Calculated properties

Q: What does AM05 give for TiSn₂S₄Se₂ (P-3m1)?
A: The calculated VBM–CBM gap is 0.3 eV.

Q: What does LDA give for CoAl2 (Cmcm) (on the lattice of TiAl2)?
A: The calculated VBM–CBM gap is 0.0 eV.

Experimentally, unstrained NiSi (Pnma) has a band gap of 0 eV (a metal, no gap).
Q: What does PW91 give for NiSi (Pmmn) (+3.6% strain along the [010] axis, no transverse cell relaxation)?
A: The calculated VBM–CBM gap is 0.0 eV.

Task: estimate the PBEsol result for Li₃Cd (Fm-3m) (ε_[111] = +1.5%, uniaxial).
Answer: calculated VBM–CBM gap 0.0 eV

Task: estimate the HSE06@PBE result for BaPbAl₄Te₈ (P422).
Answer: calculated VBM–CBM gap 2.1 eV

Q: What does HSE03 give for NiN₆H₁₂O₄ (C2/m)?
A: The calculated VBM–CBM gap is 3.1 eV.

Task: estimate the r²SCAN result for Ti₂MoCN₂ (P-3m1) (ε_[1-100] = +1.6%, uniaxial).
Answer: calculated VBM–CBM gap 0.0 eV

Task: estimate the GLLB-SC result for BaAg₂O₂ (I4₁/amd) (biaxially strained by +1% in the (110) plane).
Answer: calculated VBM–CBM gap 3.2 eV

Task: estimate the PBE+D4 result for AlB2N2Sb (Cm) (remark: doubtful: the gap is so narrow that the bands may be crossed or inverted).
Answer: calculated VBM–CBM gap 0.1 eV

Q: What does PW91 give for an atomically thin sheet of ZrAsBr?
A: The calculated VBM–CBM gap is 1.7 eV.

Task: estimate the HSE06@PBE result for Mg2PBr (P3m1) (-3.6% biaxial strain in the (0001) plane).
Answer: calculated VBM–CBM gap 2.3 eV

Q: What does r²SCAN give for 3R-AgCoO₂ (remark: doubtful: the gap is so narrow that the bands may be crossed or inverted)?
A: The calculated VBM–CBM gap is 0.1 eV.

In experiments on In2O3 (bixbyite, Ia-3), the optical gap is 3.71 eV.
Q: What does PBE+D3(BJ) give for In2O3 (C2/m)?
A: The calculated VBM–CBM gap is 0.8 eV.

Experiment gives Cd0.25Zn0.75S (alloy, P63mc) a band gap of 3.2 eV (film, optical absorption).
Q: What does PBEsol0 give for CdZn3S4 (P3m1) (+0.8% uniaxial strain along [0001])?
A: The calculated VBM–CBM gap is 3.1 eV.

Q: What does PBEsol give for SnSi₅ (I-4m2) (using the GeSi₅ cell parameters)?
A: The calculated VBM–CBM gap is 0.0 eV.

Q: What does RPBE give for RhIrO₄ (Pmn2₁) (ε_[100] = +1.5%, uniaxial)?
A: The calculated VBM–CBM gap is 0.0 eV.

As measured, WTe2 (1T' monolayer, Pmn21) has a band gap of 0.06 eV (monolayer, film, ARPES).
Q: What does HSE06@PBE give for 2H-WTe₂?
A: The calculated VBM–CBM gap is 1.2 eV.

Q: What does HSE06@PBE give for an atomically thin sheet of Sb₄SSe₅?
A: The calculated VBM–CBM gap is 0.9 eV.

Task: estimate the HSE06@PBE result for Na₂TaNbO₆ (Pmm2) (at p = 12 GPa).
Answer: calculated VBM–CBM gap 4.0 eV

Task: estimate the GW (G0W0 from PBE) result for Ag₂ClBr (P3m1).
Answer: calculated VBM–CBM gap 2.3 eV

Task: estimate the PBEsol result for MgHgW2O8 (P2).
Answer: calculated VBM–CBM gap 2.4 eV

Task: estimate the PBEsol0 result for HP3-SiS₂ (biaxially strained by -0.75% in the (001) plane).
Answer: calculated VBM–CBM gap 4.3 eV

Task: estimate the HSE06 result for Ba₂SnTiO₆ (P4/mmm) (initialized in the P4/mmm phase).
Answer: calculated VBM–CBM gap 3.2 eV

Q: What does PBEsol give for CoAu3AgCd3 (P4mm) (-1.6% uniaxial strain along [001])?
A: The calculated VBM–CBM gap is 0.0 eV.